First-principles data

Crystal, Space group, Case, Method, Remark, Result, lab value
CuPt-ordered InAlP2, #160, -, HSE06@PBE, -, calculated energy gap 2.04 eV, "In0.5Al0.5P (zincblende random alloy, F-43m): smallest direct gap = 2.6 eV (film, low-temperature optical absorption)"
TaSbO5, #6, +0.8% biaxial strain in the (100) plane, GGA-PBE, -, CBM effective mass 0.48 m_e, -
Ca2TiRuO6, Pmm2, -, GGA-PBE, doubtful, net magnetization 0.07 μB per atom, -
Ta2W2CN, #10, -1.5% uniaxial strain along [100], MACE-MPA-0 (machine-learned potential), -, E(ε) − E(0) 2.822 meV/atom; tension-positive uniaxial stress -4.595 GPa, -
NaS, F-43m, -, PET-OMAD-S (machine-learned potential), -, formation enthalpy -0.02 eV/atom, "Na2S2 (β, P-62m): formation enthalpy = -397.06 kJ/mol (single crystal, 298.15 K)"
MgZnSSe, #156, -, HSE06@PBE, -, calculated direct band gap 2.932 eV, -
NbW3S8 (niobium tungsten sulfide), #44, -2% biaxial strain in the (010) plane, rev-vdW-DF2, -, density of states within about 0.4 eV of the Fermi energy 0.293 states/eV per atom; E(ε) − E(0) 13.53 meV/atom; average in-plane stress (tensile positive) -5.945 GPa, -
Ba2CrVS6, P-3m1, -, GGA-PBE, -, net magnetization 0.25 μB per atom, -